Calculations on C26H14Cl2N2O4 [P-1, No. 2] with HSE06 yield a calculated bandgap of 1.70 eV.

Calculations on AgLaTe2 [P2_1/c, No. 14] with HSE06 yield a calculated bandgap of 1.91 eV.

With GW (G0W0 from r²SCAN), we obtain for Ti3HfBa4O12 [I4mm, No. 107] a calculated bandgap of 3.85 eV.

Calculations on Mg3BO6H3 [P6_3/m, No. 176] with GW (G0W0 from r²SCAN) yield a calculated bandgap of 7.07 eV.

Calculations on Sr2Pd4GaSn3 [P-4m2] with r²SCAN yield a calculated bandgap of 0.00 eV.

Calculations on In5Ni2La4 [P2/m, No. 10] with r²SCAN yield a calculated bandgap of 0.00 eV.

With r²SCAN, we obtain for Pt5Pd2Ni2 [C2/m, No. 12] a calculated bandgap of 0.00 eV.

Calculations on Ir3NpRb2O12 [R-3m, No. 166] with r²SCAN yield a calculated bandgap of 0.00 eV.

Calculations on Cr3CsS3 [P6_3/m, No. 176] with HSE06 yield a calculated bandgap of 1.87 eV.

With HSE06, we obtain for In2Ir4BaGe4 [I-42m, No. 121] a calculated bandgap of 0.58 eV.

Calculations on vacancy-ordered double perovskite cesium tin(IV) chloride [Fm-3m, No. 225] with HSE06 yield a calculated bandgap of 3.94 eV. Measurements on Cs2SnCl6 (Fm-3m) find an optical gap of 3.97 eV (cubic vacancy-ordered double perovskite, powder, UV-visible reflectance/absorption).

Calculations on SrMg3Cu [P21/m] with r²SCAN yield a calculated bandgap of 0.00 eV.

With HSE06, we obtain for Pu2N2F [C2/m, No. 12] a calculated bandgap of 0.46 eV.

Calculations on Pr2ZnMnO6 [C2/m] with HSE06 (remark: 4f levels left out) yield a calculated bandgap of 3.47 eV.

Calculations on fcc platinum with HSE06 yield a calculated bandgap of 0.00 eV. In experiments on it, the band gap is 0 eV (a metal, no gap).

With r²SCAN+U, we obtain for K4UTa3O12 [Im-3m] a calculated bandgap of 2.28 eV.

With HSE06, we obtain for Li3Y2ScS6 [C2/m] a calculated bandgap of 2.79 eV.

Calculations on In3Na4AsS8 [R-3m, No. 166] with HSE06 yield a calculated bandgap of 2.17 eV.

Calculations on MnZnTl2Br6 [I4, No. 79] with HSE06 yield a calculated bandgap of 3.34 eV.

Calculations on Zn2PbCs2S4 [C2/m, No. 12] with HSE06 yield a calculated bandgap of 2.31 eV.

With r²SCAN, we obtain for MgLa5 [P4/mmm, No. 123] a calculated bandgap of 0.00 eV.

Calculations on ordered HgTe0.25Se0.75 [Pmn2_1, No. 31] with HSE06 yield a calculated bandgap of 0.00 eV.

Calculations on AuK2Cs3Sb2 [R-3m, No. 166] with r²SCAN+rVV10 yield a calculated bandgap of 1.63 eV.

Calculations on NiRu3Rh2 [P-1] with HSE06 yield a calculated bandgap of 0.00 eV.

With HSE06, we obtain for TiLiNaS3 [P2_1/m, No. 11] a calculated bandgap of 1.70 eV.

With HSE06, we obtain for NiIBr4 [C2/c, No. 15] a calculated bandgap of 0.00 eV.

Calculations on samarium oxysulfide [P-3m1, No. 164] with GW (G0W0 from r²SCAN) (remark: 4f levels left out) yield a calculated bandgap of 4.71 eV.

With HSE06, we obtain for Ru3CaSr4O12 [Im-3m, No. 229] a calculated bandgap of 0.62 eV.

With HSE06, we obtain for HfBiSrKO6 [F-43m, No. 216] a calculated bandgap of 3.24 eV.

With HSE06, we obtain for Li2SrNiH8 [P-3m1] a calculated bandgap of 1.35 eV.

Calculations on CuNa5O2Te [P4/mmm, No. 123] with r²SCAN yield a calculated bandgap of 1.89 eV.

With r²SCAN, we obtain for TiPdTeO6 [P-31c, No. 163] a calculated bandgap of 1.66 eV.